First-principles data

Within optB88-vdW, intermetallic Sc3Pd2Zn (space group No. 123) is found to have a formation energy from the elements of -0.77 eV per atom.

Within PBEsol, rhombohedral lanthanum gallate (+1.2% strain applied along the [1-100] axis) is found to have a static dielectric constant ε_0 of 34.3. Experimentally, unstrained LaGaO3 (distorted perovskite, Pnma) has a static permittivity of 25.

cesium silver iodide (Cs3Ag2I) (space group No. 123) was studied in SCAN, where its calculated band gap E_g equals 0.74 eV.

thallium gallium aluminum arsenide (TlGaAl3As5) (space group No. 44) was studied in HSE06, where its calculated band gap E_g equals 1.31 eV.

Within r²SCAN+SOC, intermetallic Ta2Co (space group No. 140) (under biaxial strain of +2% in the (110) plane) is found to have a total energy per atom referenced to zero strain of 11.28 meV/atom and an average in-plane stress (tensile positive) of 5.537 GPa.

Within LDA, gold gallium telluride (AuGaTe2) (space group No. 1) is found to have a mean density of states in a window of roughly ±0.2 eV centred on E_F of 0.122 states/eV per atom.

AlBN2 (space group P-4m2) (-3% uniaxial strain along [100]) was studied in PET-OMat-S (machine-learned potential), where its total energy per atom referenced to zero strain equals 13.16 meV/atom and its stress along the uniaxial loading direction (positive for tension) equals -17.34 GPa.

TaPt2S3Se3 (space group P3m1) (-1.6% uniaxial strain along [1-100]) was studied in HSE12s, where its calculated band gap E_g equals 0.00 eV.

Sc4CS3 (space group No. 139) was studied in PBEsol, where its elastic tensor component C33 equals 238.2 GPa, its elastic tensor component C44 equals 61.79 GPa, its Poisson's ratio ν_H in the Hill approximation equals 0.217, its polycrystalline longitudinal elastic wave velocity v_l equals 7.724 km/s, its isotropic aggregate V_S equals 4.645 km/s and its Debye characteristic temperature from elastic data equals 606.6 K.

Within AM05, magnesium cadmium oxide (Mg3CdO4) (space group No. 44) (using the Mg3ZnO4 cell parameters) is found to have a calculated minimum direct band gap of 2.371 eV.

Within PET-OMAD-S (machine-learned potential), cesium rubidium sulfide (CsRbS) (space group No. 194) is found to have a lowest optical-branch frequency at the BZ center (negative for an imaginary mode) of 25.27 cm-1.

hafnium zirconium titanium nitride (Hf4ZrTiN4) (space group No. 10) was studied in PBEsol, where its polycrystalline longitudinal elastic wave velocity v_l equals 5.786 km/s, its isotropic aggregate V_S equals 3.354 km/s and its Debye characteristic temperature from elastic data equals 467.7 K.

Within PBEsol, calcium ruthenium cobalt silicide (CaRuCoSi2) (space group No. 119) is found to have a formation energy from the elements of -0.70 eV per atom.

Within optB88-vdW, bismuth metasilicate (space group No. 36) (-2% strain applied along the [100] axis) is found to have an average volume per atom of 14.3 A^3/atom.

SrMnCoP2 (space group I-4m2) was studied in PBEsol, where its mean density of states in a window of roughly ±0.2 eV centred on E_F equals 0.500 states/eV per atom.

Ti6HfNb2In3 (space group Cmmm) (+2.4% biaxial strain in the (001) plane) was studied in LDA, where its mean density of states in a window of roughly ±0.4 eV centred on E_F equals 1.271 states/eV per atom.

Within LDA, intermetallic TaRu2In (space group No. 225) is found to have an average volume per atom of 15.2 A^3/atom.

Within PET-MAD-S 1.6+D3(BJ) (machine-learned potential), β-gallium(II) sulfide (+2.25% strain applied along the [0001] axis) is found to have an orientation-averaged phonon thermal conductivity at 300 K of 26.04 W/m·K, a phonon thermal conductivity perpendicular to the c-axis at 300 K of 38.41 W/m·K, a κ_L along the c axis at 300 K of 1.305 W/m·K and a κ_l,avg (300 K, no isotope scattering) of 28.09 W/m·K. Experiment gives unstrained GaS (P63/mmc) a thermal conductivity of 10 W/(m K) (single crystal, in the basal plane, 295 K, steady-state heat flow).

Within PBEsol, calcium zirconate (space group No. 161) is found to have a direction-averaged n(0) of 2.127 and a signed birefringence (n_ε − n_ω) of -0.044. When CaZrO3 (orthorhombic perovskite, Pnma) is measured, the refractive index is 2.06 (at 589 nm, greatest principal value).

intermetallic Ti5Cu (space group No. 123) was studied in HSE06 (remark: doubtful: it includes the strain energy of another functional's geometry), where its formation energy from the elements equals 0.01 eV per atom.

Within HSE06, YTiCu (space group P4/nmm) is found to have a formation energy from the elements of -0.04 eV per atom.

intermetallic LaPd2Ga3 (space group No. 191) (using the LaCu2Ga3 cell parameters) was studied in OFR2, where its mean density of states in a window of roughly ±0.2 eV centred on E_F equals 0.439 states/eV per atom.

Within LDA, barium bismuth tantalum oxide (Ba2BiTaO6) (space group No. 12) is found to have an average volume per atom of 15.3 A^3/atom.

Within SevenNet-0 (machine-learned potential), barium ruthenium indium oxide (Ba2RuInO6) (space group No. 225) (remark: not the ground state) is found to have a lowest optical-branch frequency at the BZ center (negative for an imaginary mode) of -44.42 cm-1.

Within PBEsol, Ba2Ag (space group Amm2) is found to have a formation energy from the elements of -0.09 eV per atom.

Within HSE06, Sn4AsI3Br2 (space group No. 12) is found to have an average volume per atom of 37.2 A^3/atom.

lead orthosilicate (space group No. 139) was studied in r²SCAN, where its lowest optical-branch frequency at the BZ center (negative for an imaginary mode) equals -89.55 cm-1, its average high-frequency dielectric constant equals 5.988, its direction-averaged n(0) equals 2.447 and its signed birefringence (n_ε − n_ω) equals -0.257. In the lab, Pb2SiO4 (amorphous) shows a refractive index of 2.096 (at 589 nm).

Within SevenNet-l3i5 (machine-learned potential), intermetallic GdGaAl3 (space group No. 107) is found to have a formation energy from the elements of -0.38 eV per atom.

WRu2Co (space group P4/mmm) was studied in TM, where its average volume per atom equals 13.2 A^3/atom.

Within PBEsol+SOC, intermetallic TaCo3 (space group No. 59) is found to have a total magnetic moment per atom of 0.59 μB per atom.

Within OFR2, In4Co4BiSb3 (space group P-43m) is found to have a mean density of states in a window of roughly ±0.4 eV centred on E_F of 0.782 states/eV per atom.

Ca2Au2PSb (space group No. 156) (at a pressure of 1 GPa) was studied in HSE06, where its average volume per atom equals 22.9 A^3/atom.